We ran r2SCAN meta-GGA on a magnesium-on-titanium substitution (Mg_{Ti}) in TiW7 (space group Im-3m) (on 1 of 4 sublattice sites) and found that its unit-cell edge length a is 6.331 Å, its average distance from the dopant site to its 8 nearest neighbors is 2.766 Å and its volume change per atom is 0.256 %. We ran HSE06 hybrid DFT on BrF2Rb (space group R-3m) and found that its unit-cell edge length a is 4.597 Å, its c-axis length is 18.34 Å, its ρ is 3.019 g/cm^3, its mean nearest-neighbor separation is 2.188 Å and its closest atom–atom distance is 1.960 Å. When AuCMn2 (space group R-3m) is calculated with DFT (PBEsol), the unit-cell edge length a is 2.880 Å, the c-axis length is 19.38 Å, the ρ is 11.42 g/cm^3, the mean nearest-neighbor separation is 2.154 Å and the closest atom–atom distance is 1.951 Å. We ran r2SCAN meta-GGA on Cd substituting for Zn in HfPdZn4 (space group P6/mmm) (1 in 24) and found that its unit-cell edge length a is 4.301 Å, its c-axis length is 5.750 Å, its average distance from the dopant site to its 11 nearest neighbors is 2.851 Å and its volume change per atom is 1.263 %. We ran r2SCAN meta-GGA on Pd14SnZr (space group P4/mmm) and found that its unit-cell edge length a is 5.614 Å and its c-axis length is 7.857 Å. We ran r2SCAN meta-GGA on a bismuth-on-ruthenium substitution (Bi_{Ru}) in O6RuSr2Ti (space group Fm-3m) (on 1 of 4 sublattice sites) and found that its unit-cell edge length a is 7.957 Å, its average distance from the dopant site to its 6 nearest neighbors is 2.251 Å and its volume change per atom is 4.880 %. We ran r2SCAN meta-GGA on a tellurium-on-iodine substitution (Te_{I}) in Br2ITl (space group P6_3/mmc) (on 1 of 8 sublattice sites) and found that its unit-cell edge length a is 5.178 Å, its c-axis length is 16.58 Å, its average distance from the dopant site to its 2 nearest neighbors is 2.741 Å and its volume change per atom is -3.126 %. We ran r2SCAN meta-GGA on Co7CuTa3Ti (space group P3m1) (remark: doubtful) and found that its unit-cell edge length a is 4.736 Å and its c-axis length is 7.925 Å. When Cd5MgTe6 (space group P-4m2) is calculated with r2SCAN meta-GGA, the unit-cell edge length a is 4.631 Å and the c-axis length is 19.58 Å. When an indium-on-zinc substitution (In_{Zn}) (site 1 of 2) in LaMg8Zn4 (space group I4/mmm) (on 1 of 16 sublattice sites) is calculated with DFT (PBEsol), the unit-cell edge length a is 9.753 Å, the c-axis length is 5.521 Å, the average distance from the dopant site to its 10 nearest neighbors is 2.946 Å and the volume change per atom is 1.032 %. We ran r²SCAN+rVV10 on Mo3Se4TaTe4 (space group Cm) and found that its unit-cell edge length a is 27.94 Å, its unit-cell parameter b is 3.456 Å and its c-axis length is 5.989 Å. When an indium-on-zinc substitution (In_{Zn}) (site 2 of 2) in Pd5Zn4Zr (space group P4/mmm) (on 1 of 16 sublattice sites) is calculated with r2SCAN meta-GGA, the unit-cell edge length a is 3.041 Å, the c-axis length is 16.16 Å, the average distance from the dopant site to its 8 nearest neighbors is 2.703 Å and the volume change per atom is 1.303 %. When A15 Nb3Sn (space group Pm-3n) is calculated with r2SCAN meta-GGA, the unit-cell edge length a is 5.304 Å. In experiments on it, a = 5.303 Å (diffraction). We ran r2SCAN meta-GGA on ordered BaAg2Ga1.5Al0.5 (space group C222) and found that its unit-cell edge length a is 6.494 Å, its unit-cell parameter b is 6.499 Å and its c-axis length is 11.14 Å. When Ti4NbNi3Ge4 (space group Pm) is calculated with r2SCAN meta-GGA, the unit-cell edge length a is 6.434 Å, the unit-cell parameter b is 3.654 Å and the c-axis length is 7.462 Å. When a boron-on-carbon substitution (B_{C}) (site 4 of 5) in C5Ti3VW (space group R3m) (on 1 of 20 sublattice sites) is calculated with r2SCAN meta-GGA, the unit-cell edge length a is 3.043 Å, the c-axis length is 37.26 Å, the average distance from the dopant site to its 6 nearest neighbors is 2.185 Å and the volume change per atom is 0.372 %.